Calculated properties

Task: estimate the PBE0 result for yttrium copper scandium telluride (YCu2ScTe4) (P2/m).
Answer: theoretical Eg 1.54 eV

Task: estimate the r2SCAN+U result for the (10-11) surface of MnAs2O6 (P-31m).
Answer: γ_surf 0.96 J/m2

Task: estimate the DFT (r2SCAN) result for calcium manganese oxide (Ca4MnO5) (C2/m).
Answer: B0 123 GPa

Q: What does rev-vdW-DF2 give for ZrTe3 (P21/m)?
A: The volume is 29.1 Å3/atom.
Measurements on ZrTe3 (P21/m) find a volume of 28.95 Å³/atom (293 K, diffraction).

Q: What does DFT (r2SCAN) give for Cu2MgSiSe4 (Pmn21)?
A: The minimum principal converse piezoelectric coefficient d with the field along the polar axis is -1.7 pC/N, the max. thickness-shear k² is 0.7 %, the maximum e31,f is 0.20 C/m² and the maximum piezoelectric energy-harvesting FOM (e31,f)²/(ε_0ε_r) is 0.5 GPa.

Task: estimate the DFT (r2SCAN) result for lutetium magnesium chromium sulfide (LuMgCrS4) (Imma) (remark: without scattering by spins).
Answer: BTE-calculated LTC along the a axis at 300 K using r2SCAN 9.44 W m⁻¹ K⁻¹, component of the lattice thermal conductivity tensor along b at 300 K (DFT-r2SCAN, BTE) 10.59 W m⁻¹ K⁻¹, c-axis lattice thermal conductivity at 300 K from the Boltzmann transport equation with r2SCAN 8.08 W m⁻¹ K⁻¹, lattice contribution to the thermal conductivity at 300 K (directional average, single isotope per element, r2SCAN + BTE) 9.44 W m⁻¹ K⁻¹ and lattice thermal conductivity along the most conductive direction at 300 K (BTE, r2SCAN) 10.59 W m⁻¹ K⁻¹

Q: What does DFT (r2SCAN) give for the (1 1 2) face of iron cobalt silicide (Fe6CoSi) (P4/mmm)?
A: The γ_surf is 2.37 J/m2.

Q: What does HSE06 with spin-orbit coupling give for Ga3O3(AsO4) (R3m)?
A: The spin splitting at the bottom of the conduction band with the HSE06 hybrid functional is 0.000 meV, the HSE06+SOC band gap is 4.67 eV, the spin splitting at the top of the valence band with the HSE06 hybrid functional is 0.000 meV, the coefficient of the k-linear term in the valence-band-edge spin splitting calculated with HSE06 is 0.0064 eV Å, the HSE06 k-linear spin-splitting coefficient at the CBM is 0.01 eV Å and the HSE06 lowest direct band gap minus fundamental band gap, both including spin–orbit coupling is 0.07 eV.

Q: What does an independent-particle absorption spectrum (r2SCAN, shifted to HSE06's gap) give for RaZrO3 (Pm-3m)?
A: The theoretical absorption onset relative to the band gap is 0.18 eV, the birefringence at 589 nm is 0.000 and the n at 589 nm is 2.10.

Q: What does DFT (r2SCAN) give for BaMg4Pb2 intermetallic (P42/mnm) (spin-restricted)?
A: The B0 is 37 GPa.

Q: What does DFT (r2SCAN) give for the (2 1 0) face of beta-NiMn?
A: The vacuum work function is 4.19 eV.

Task: estimate the DFT (r2SCAN) result for neodymium cobalt aluminum germanide (Nd2CoAl4Ge2) (I4/mmm).
Answer: ratio of the second-largest to the largest principal plasma energy 1, planar-surface αs 51 %, luminous transmittance in daylight (10 nm film) 29 %, plasmonic figure of merit −ε′/ε″ at 532 nm 0.00, R at 532 nm 43 % and difference in reflectivity between polarization directions at a wavelength of 532 nm 5 points

Q: What does r2SCAN+rVV10 give for potassium lead selenide (K6PbSe4) (P63mc)?
A: The E_f is -1.19 eV atom⁻¹.

Task: estimate the MPB, on r2SCAN with the gap of HSE06 result for Ag2GeTeO6 (R3).
Answer: shortest wavelength with anomalous dispersion in a waveguide 823 nm

Q: What does r2SCAN+U+rVV10 give for calcium cobalt fluoride (CaCoF6) (R-3)?
A: The elastic shear modulus is 19 GPa and the E is 47 GPa.

Q: What does r2SCAN+rVV10 give for the (1 1 2) face of AcIr2In2 intermetallic (I4/mmm)?
A: The vacuum work function is 3.96 eV.

Q: What does DFT (r2SCAN) give for scandium molybdenum oxide (ScMo2O6) (P21/c) (remark: the magnetic order is undecided)?
A: The net magnetic moment μ is 0.00 μ_B/atom.

Q: What does DFT (r2SCAN) give for Ti2Tc3 intermetallic (I4/mmm)?
A: The volume is 14.7 Å3/atom.

Task: estimate the DFT (r2SCAN) result for trirutile ZnSb2O6.
Answer: E_f -1.60 eV atom⁻¹

Task: estimate the the Boltzmann equation for a metal (on r2SCAN's electron-phonon coupling, with PBEsol's spin-orbit correction) result for LaPt2B2C (I4/mmm).
Answer: electron λ_mfp (300 K, r2SCAN, any SOC correction applied) 4.8 nm, phonon-limited electrical resistivity at 300 K (r2SCAN, including any spin-orbit correction) 39.05 micro-ohm cm, r2SCAN resistivity of a square wire of width 8 nm at 300 K, including any spin-orbit correction 51.4 micro-ohm cm, Drude momentum relaxation time of electrons at 300 K in r2SCAN, with any spin-orbit coupling correction included 6.7 fs, ratio of the largest to the smallest principal resistivity 1.36 and ρel-ph (T = 300 K, lowest-resistivity direction) 35.64 micro-ohm cm

Q: What does r2SCAN+U give for Mn2CrSbO6 (P21/c)?
A: The net magnetic moment μ is 0.00 μ_B/atom.

Task: estimate the r2SCAN+rVV10 result for Li2CaCeF8 (I-4).
Answer: volume 12.1 Å3/atom

Q: What does DFT (r2SCAN) give for Ho3CoO6 (Cmc21)?
A: The E_f is -3.24 eV atom⁻¹.

Q: What does r2SCANh give for CuMg2InSe4 (I-4)?
A: The theoretical direct band gap is 1.85 eV, the volumetric mass density is 4.44 g/cm3 and the E_hull (compound itself excluded from the hull) is 17 meV per atom.